HSE06 gives Sr24MgIr7O48 in P-1 a calculated band-gap energy of 0.2 eV. r²SCAN gives a (010) slab of Mn5Fe2 in C2/c an O adsorption energy (r2SCAN) of -1.50 eV, a C adsorption energy (r2SCAN) of 1.57 eV and a r2SCAN adsorption energy of C relative to that of O of 3.07 eV. r²SCAN predicts that CuPdSe2 in C2/m has an enthalpy of formation of -0.2 eV atom⁻¹. r²SCAN+rVV10 predicts that a (010) slab of K3NaSe2 in Ibam has a surface energy γ of 0.3 J m⁻². r²SCAN predicts that Cu2GeSe2S in Imm2 has a rigidity modulus of 30 GPa and a Young's modulus of 79 GPa. r²SCAN+rVV10 gives Ag3BiSe4 in P21/c a total magnetic moment per atom of 0.0 μB/atom. r²SCAN predicts that Y6Bi17RhO36 in P1 (spin polarization neglected) has a crystallographic density Dx of 7.68 g cm⁻³ and an atomisation energy per atom of 4.69 eV atom⁻¹. r²SCAN+rVV10 gives a (010) slab of HgCd2S3 in Cc an ionization potential (IP) of 6.2 eV. r²SCAN gives AuSc7In8F48 in R-3 a crystallographic density Dx of 4.06 g cm⁻³, a formation energy with respect to competing phases of 16 meV/atom and an atomisation energy per atom of 4.77 eV atom⁻¹. the study of a defect in HSE06 (with r²SCAN+rVV10's lattice and size correction) predicts that interstitial N in 2H-WS2 in P63/mmc has an acceptor transition level of the defect above the valence band maximum (HSE06) of 0.76 eV and a distance of the deepest charge transition level from the closer band edge, calculated with HSE06 of 0.76 eV. PBEsol predicts that 2H-CuAlO2 has a cell volume per atom of 10 Å³ per atom. Experimentally, it has a volume of 9.99 Å³/atom (diffraction). r²SCAN+rVV10 predicts that the (20-1) surface of Pt2Bi3Sb in P21 has a vacuum work function of 4.6 eV. r²SCAN gives a (112) slab of D022 ZrAl3 a surface energy γ of 1.6 J m⁻². r²SCAN predicts that a (100) slab of Mg4TeSe2S in P-4m2 has a surface energy γ of 0.5 J m⁻². r²SCAN+rVV10 predicts that Tb2AgZn in P4/mmm has a rigidity modulus of 34 GPa and a Young's modulus of 89 GPa. HSE06 predicts that In2TeSe2 in Cc has a calculated band-gap energy of 1.0 eV. HSE06 predicts that BaW2O6 in Pnnm has a cell volume per atom of 14 Å³ per atom. r²SCAN gives SrFeTeO6 in C2 a crystallographic density Dx of 4.96 g cm⁻³, a formation energy with respect to competing phases of -15 meV/atom and an atomisation energy per atom of 4.66 eV atom⁻¹. r²SCAN gives zinc in an interstitial position in MnNi7 in Fm-3m (remark: with one Ni atom pushed out of its site, with the framework broken) a binding energy of a single interstitial Zn atom of -3.89 eV. r²SCAN+rVV10 gives BiGeTe3 in P-31m a DOS effective mass of electrons mde of 0.33 m_0, a DOS effective mass md* for holes of 0.78 m_0, a minimum interband spacing to the next-higher band over near-edge electron states of 0.61 eV, an effective electron mass mn* in the direction of lowest mass of 0.18 m_0, a maximum directional electron effective mass of 0.22 m_0 and an abs(Ec↑ − Ec↓) of 0.00 eV. r²SCAN gives Y2MgIr2 in Immm a K0 of 107 GPa. the study of a defect (r²SCAN+rVV10, against HSE06's band edges) predicts that cobalt substituting for cadmium in Cd2ZnTe3 in Cc has a ΔHf of the defect at EF = E_VBM + Eg/2 in its most favorable growth limit of 0.47 eV and a defect formation energy E_f (most stable site, EF at mid-gap, growth conditions favoring the defect) of 0.47 eV. RPBE predicts that the (11-21) surface of YCuIn in P-62m has a RPBE ΔE_ads(*O) of -2.18 eV, a ΔE_CO* (RPBE) of -1.28 eV and a RPBE adsorption energy difference ΔE_O − ΔE_CO of -0.90 eV. r²SCAN predicts that CeCoAl in C2/m has a total magnetic moment per atom of 0.0 μB/atom.